First-principles data

chalcostibite CuSbS2 [Pnma]
functional: HSEsol
cell length a: 5.982 Å
unit-cell parameter b: 3.762 Å
c: 14.327 Å
measured: a = 6.016, b = 3.797, c = 14.499 Å (diffraction, on the paper's own axes)

γ-dinickel orthosilicate
functional: rVV10
cell length a: 8.157 Å
measured: a = 8.045 Å (293 K, diffraction)

Na2O2 [P-62m]
functional: HSEsol
cell length a: 6.121 Å
c: 4.403 Å
measured: a = 6.208, c = 4.46 Å (diffraction)

zirconium tin carbide MAX phase
functional: LDA
cell length a: 3.315 Å
c: 14.480 Å
measured: a = 3.358, c = 14.57 Å (211 MAX phase)

red bronze KMo3O9 [C2/m, No. 12]
functional: r²SCAN0
cell length a: 14.611 Å
unit-cell parameter b: 7.610 Å
c: 6.355 Å
β: 92.65 degrees

GdPdBi [F-43m]
functional: r²SCAN
cell length a: 6.729 Å
measured: a = 6.68 Å (single crystal, XRD on crystal facets)

rock-salt thorium(IV) carbide
functional: rVV10
cell length a: 5.402 Å
measured: a = 5.34 Å (fcc)

OsTe2 (osmium ditelluride) [Pa-3, No. 205]
functional: revTPSS
cell length a: 6.394 Å
measured: a = 6.38 Å (C2 (pyrite type), diffraction)

manganese(II) metasilicate clinopyroxene
functional: r²SCAN+rVV10
cell length a: 9.570 Å
unit-cell parameter b: 9.176 Å
c: 5.277 Å
β: 103.12 degrees

zinc-blende gallium monoarsenide [F-43m, No. 216]
functional: LDA
cell length a: 5.602 Å
measured: a = 5.653 Å (cubic zinc blende, XRD peak at bulk reference position)

B27 titanium monosilicide
functional: r²SCAN+rVV10
cell length a: 6.492 Å
unit-cell parameter b: 3.626 Å
c: 4.982 Å
measured: a = 6.55, b = 3.64, c = 4.99 Å (published cell of synthetic TiSi, on the paper's own axes)

Ta4AlC3 MAX phase
functional: HSE06+D3
cell length a: 3.049 Å
c: 24.292 Å
measured: a = 3.11, c = 24.12 Å (α (413 MAX phase))

KV2O4(IO3)3 [Ima2]
functional: HSEsol
cell length a: 13.656 Å
unit-cell parameter b: 10.139 Å
c: 7.970 Å
measured: a = 14.136, b = 10.201, c = 8.064 Å (293 K, diffraction, on the paper's own axes)

cubic La2O3 [Ia-3]
functional: B3LYP
cell length a: 11.462 Å
measured: a = 11.329 Å (cubic, powder, 298 K, minority phase in V-Fe-Ti-Cr-La alloy, 3 at% La, XRD Rietveld refinement)

AuTeI [P21/c]
functional: revTPSS
cell length a: 7.798 Å
unit-cell parameter b: 7.652 Å
c: 7.280 Å
β: 105.28 degrees
measured: a = 7.313, b = 7.624, c = 7.255 Å (crystal structure determination, on the paper's own axes)

antifluorite disodium sulfide
functional: rVV10
cell length a: 6.520 Å
measured: a = 6.526 Å (antifluorite)

V2C [Pbcn]
functional: rVV10
cell length a: 4.559 Å
unit-cell parameter b: 5.775 Å
c: 5.049 Å
measured: a = 4.567, b = 5.744, c = 5.026 Å (diffraction, on the paper's own axes)

pretulite (scandium(III) phosphate)
functional: vdW-DF3-opt2
cell length a: 6.589 Å
c: 5.811 Å
measured: a = 6.573, c = 5.792 Å (powder X-ray diffraction)

EuB6 (europium hexaboride) [Pm-3m, No. 221]
functional: PBE
cell length a: 4.155 Å
measured: a = 4.17 Å (cubic)

chalcopyrite TlCuSe2
functional: PBEsol
cell length a: 5.844 Å
c: 11.766 Å
measured: a = 5.844, c = 11.65 Å (chalcopyrite, L.T., 298 K)

In1 Na1 O6 Te2 [Pbca, No. 61]
functional: BEEF-vdW
cell length a: 8.491 Å
unit-cell parameter b: 13.932 Å
c: 10.801 Å
measured: a = 8.265, b = 13.568, c = 10.673 Å (298 K, diffraction, on the paper's own axes)

geikielite (magnesium titanium trioxide)
functional: r²SCAN+D4
cell length a: 5.043 Å
c: 13.835 Å
measured: a = 5.054, c = 13.905 Å (geikielite, powder, 298 K, after cooling from 890 C, X-ray diffraction)

Cr2(SO4)3 [R-3]
functional: RPBE
cell length a: 8.357 Å
c: 22.538 Å
measured: a = 8.132, c = 21.943 Å (hexagonal)

L10 FePt [P4/mmm]
functional: OFR2
cell length a: 2.723 Å
c: 3.650 Å
measured: a = 2.722, c = 3.7 Å

tetragonal dimanganese antimonide [P4/nmm, No. 129]
functional: SCAN
cell length a: 4.108 Å
c: 6.441 Å
measured: a = 4.1 Å

KNb3O8 (potassium triniobate) [Cmcm, No. 63]
functional: r²SCAN
cell length a: 3.796 Å
unit-cell parameter b: 21.366 Å
c: 8.960 Å
measured: a = 3.799, b = 21.16, c = 8.903 Å (diffraction, on the paper's own axes)

CrOCl [Pmmn]
functional: PBE+U
cell length a: 3.231 Å
unit-cell parameter b: 3.911 Å
c: 8.803 Å
measured: a = 3.179 Å (on the paper's own axes)

Ba1 Mn2 Sb2 [I4/mmm, No. 139]
functional: optB86b-vdW
cell length a: 4.331 Å
c: 13.971 Å
measured: a = 4.397, c = 14.33 Å (tetragonal ThCr2Si2-type, single crystal, 300 K, single-crystal XRD)

Cs2 Hg1 Se8 Sn3 [P2_12_12_1, No. 19]
functional: B3LYP
remark: it relaxed far from the starting structure
cell length a: 8.343 Å
unit-cell parameter b: 14.415 Å
c: 19.561 Å
measured: a = 7.92, b = 12.666, c = 18.538 Å (293 K, diffraction, on the paper's own axes)

L10 PtHg
functional: PBE+D3
cell length a: 2.988 Å
c: 3.896 Å
measured: a = 2.971, c = 3.825 Å (diffraction)

Al4 B14 Ba6 O33 [P-1, No. 2]
functional: BLYP
cell length a: 7.170 Å
unit-cell parameter b: 14.253 Å
c: 15.006 Å
angle between the b and c axes: 87.02 degrees
β: 88.86 degrees
γ: 84.19 degrees

Eu3S4 (trieuropium tetrasulfide) [I-43d, No. 220]
functional: vdW-DF3-opt2
cell length a: 8.483 Å
measured: a = 8.537 Å (Th3P4 type)